- ordered Si0.5Ge0.5O2 in P-3m1: r2SCAN+rVV10 V/N 10 Å^3/atom
- HfSi3C4 in Amm2, Imm2 order with 42% unlike pairs: hybrid DFT (HSE06) V/N 12 Å^3/atom
- Ni2AgCuIn8 in P422: vdW-DF2 V/N 24 Å^3/atom
- NbMo2Si3C6 in P3m1: PET-OMat-S (machine-learned potential) V/N 12 Å^3/atom
- Co3Ni3GeSi5 in Pmm2, -1.5% biaxial strain in the (001) plane: PET-OMat-S (machine-learned potential) V/N 11 Å^3/atom
- FeRuPt4Ni4 in P4mm, +0.75% biaxial strain in the (110) plane: MACE-MPA-0 (machine-learned potential) V/N 13 Å^3/atom
- C19H14F6N2 in P-1, at 0.5 GPa: HSE06+D3 V/N 10 Å^3/atom [experimental value: C19H14F6N2 (P-1) at ambient pressure: volume 10.38 Å³/atom (90 K, diffraction)]
- ZrNbW4Cr2N4 in I4mm, -1.2% uniaxial strain along [001]: DFT (r2SCAN) V/N 12 Å^3/atom
- C2H10N2O5 in P2_12_12, at 4 GPa: rVV10 V/N 7 Å^3/atom [experimental value: C2H10N2O5 (P21212) at ambient pressure: volume 8.30 Å³/atom (diffraction)]
- Ba5Mg in P-62m: HISS V/N 58 Å^3/atom
- ordered Zn0.5Cd0.5S0.5Se0.25Te0.25 in Aem2: PBEsol+D3(BJ) V/N 24 Å^3/atom
- CaPS3 in R-3, +1.5% uniaxial strain along [1-100]: HSE06+D3 V/N 24 Å^3/atom
- GePb8C3 in P3m1: DFT (r2SCAN) V/N 26 Å^3/atom
- ordered Ta0.5Nb2.5Co2Ni in Imm2: PET-OMat-S (machine-learned potential) V/N 14 Å^3/atom
- chalcopyrite CdGeAs2 in I-42d: PET-MAD-S 1.6 (machine-learned potential) V/N 25 Å^3/atom
- ordered Sr0.5Ca0.5F2 in P4/mmm, -3% biaxial strain in the (001) plane: DFT (PBEsol) V/N 14 Å^3/atom
- Ga3SbAs2 in I-4m2: WC V/N 25 Å^3/atom
- Ru3CuAl4 in P2/m: DFT (r2SCAN) V/N 13 Å^3/atom
- Hf3Al in Pm-3n: DFT (LDA) V/N 19 Å^3/atom
- beta-MoSi2 in P6_422: vdW-DF3-opt1 V/N 13 Å^3/atom [experimental value: MoSi2 (I4/mmm): volume 13.42 Å³/atom (diffraction)]
- ordered Hf1.5Ti2.5Zn in Amm2: DFT (r2SCAN) (remark: doubtful: it relaxed to a cell whose proportions differ from the given one's by over 8%) V/N 18 Å^3/atom
- Au2PbSb in P4/mmm: hybrid DFT (HSE06) V/N 24 Å^3/atom
- Mg2Cd2ZnS5 in P1: DFT (PBEsol) V/N 23 Å^3/atom
- ordered Mg0.2Zn0.8Se0.8Te0.2 in Imm2, -3.6% biaxial strain in the (001) plane: DFT (r2SCAN) V/N 24 Å^3/atom
- RbKNaSb in P6_3mc: DFT (r2SCAN) V/N 40 Å^3/atom
- CaLaAuCu in F-43m: DFT (r2SCAN) V/N 24 Å^3/atom
- Zr2N2Te in Immm, +1% biaxial strain in the (001) plane: PET-OMat-S (machine-learned potential) V/N 20 Å^3/atom
- NiPt5 in P4/mmm: DFT (LDA) (remark: doubtful) V/N 14 Å^3/atom
- Ba2SbSiAs in P2_1/m: DFT (r2SCAN) V/N 35 Å^3/atom
- Ta9Cu in Cmmm: DFT (r2SCAN) V/N 18 Å^3/atom
- NaAgBaCrV2O8 in P3m1: DFT (PBEsol) (remark: doubtful) V/N 13 Å^3/atom
- Cd3SnSe4 in I-42m: DFT (r2SCAN) V/N 31 Å^3/atom